Calculated properties

TlBiTe₂ (thallium bismuth telluride) (R3̄m, No. 166); LAK; theoretical direct band gap: 0.93 eV
In6S7 (P21/m), on the r2SCAN structure; HSE06 with spin-orbit coupling; theoretical direct band gap: 0.81 eV; vs experimental value: band gap = 0.64 eV (single crystal, electrical conductivity and Hall coefficient against temperature)
chalcopyrite copper aluminum disulfide; r²SCAN0; theoretical direct band gap: 4.12 eV; vs experimental value: band gap = 3.5 eV (chalcopyrite, 298 K)
orthoferrosilite (ferrous metasilicate); PBE+D3 (remark: D3 may have made this false; it relaxed far from the starting structure); theoretical direct band gap: 0.11 eV
BaHgSe₂ (Pmc2₁, No. 26), structure relaxed with r2SCAN+rVV10; HLE17; theoretical direct band gap: 1.27 eV; vs experimental value: band gap = 1.56 eV (optical diffuse reflectance spectroscopy)
CdSc2S4 (Fd-3m); PBE+D3; theoretical direct band gap: 0.92 eV; vs experimental value: optical gap = 2.3 eV (spinel, optical absorption)
tetragonal scheelite BiVO4 (I41/a), on the r2SCAN structure; B3LYP; theoretical direct band gap: 3.73 eV
AgInTe₂ (silver indium telluride) (I4̄2d, No. 122), structure relaxed with r2SCAN+rVV10; mTASK; theoretical direct band gap: 1.29 eV; vs experimental value: smallest direct gap = 1.12 eV (300 K, absorption)
ZrO₂ (zirconia) (P4₂/nmc, No. 137); HSE06+D3; theoretical direct band gap: 5.87 eV; vs experimental value: ZrO2 (tetragonal, P42/nmc): smallest direct gap = 5.87 eV (film, nanostructure, 5 nm layers in Al2O3 nanolaminate, Al2O3 absorption subtracted, optical transmission and reflection)
rock salt potassium bromide (Fm3̄m, No. 225); PBE; theoretical direct band gap: 4.31 eV; vs experimental value: band gap = 7.4 eV
zinc-blende GaSb (F-43m), on the r2SCAN+rVV10 structure; r²SCAN0; theoretical direct band gap: 1.64 eV; vs experimental value: band gap = 0.81 eV (zinc blende, 0 K, low-temperature photoluminescence)
Bi₇O₅F₁₁ (C2, No. 5), r²SCAN-relaxed geometry; G₀W₀@PBE; theoretical direct band gap: 5.74 eV; vs experimental value: band gap = 4.05 eV (UV-vis diffuse reflectance)
fluorite-type strontium chloride (Fm3̄m, No. 225); BLYP; theoretical direct band gap: 5.38 eV; vs experimental value: band gap = 7.5 eV (Cl K and L2)
KEuGeS₄ (P2₁, No. 4); HSEsol; theoretical direct band gap: 1.01 eV; vs experimental value: band gap = 1.71 eV (monoclinic)
BaSn₂S₅ (Pccn, No. 56), structure relaxed with r2SCAN+rVV10; HSE06 with spin-orbit coupling; theoretical direct band gap: 2.56 eV
perovskite NaOsO₃; PBE0; theoretical direct band gap: 2.55 eV; vs experimental value: band gap = 0.1 eV (extrapolated to 0 K, by optical conductivity)
yellow-phase cesium lead iodide; PBE; theoretical direct band gap: 2.55 eV
KInSe₂ (C2/c, No. 15), structure relaxed with r2SCAN+rVV10; HISS; theoretical direct band gap: 2.93 eV; vs experimental value: KInSe2 (C2/c): band gap = 2.71 eV (film, UV/visible spectroscopy)
Ba3Tb2P4S16 (Pbcn), on the r2SCAN structure; LC-ωPBE (remark: 4f levels left out); theoretical direct band gap: 8.51 eV
cubic calcium zirconate; HSE06; theoretical direct band gap: 5.34 eV
Ba₃Ho₂P₄S₁₆ (Pbcn, No. 60), r²SCAN-relaxed geometry; LC-ωPBE (remark: 4f levels left out); theoretical direct band gap: 8.54 eV
vacancy-ordered double perovskite rubidium hexabromostannate (Fm3̄m, No. 225), structure relaxed with r2SCAN+rVV10; DD-RSH-CAM with spin-orbit coupling; theoretical direct band gap: 3.58 eV
B1 calcium sulfide; PBE0; theoretical direct band gap: 5.04 eV; vs experimental value: smallest direct gap = 5.34 eV
Ag2PdO2 (Immm), on the r2SCAN structure; CAM-B3LYP; theoretical direct band gap: 5.36 eV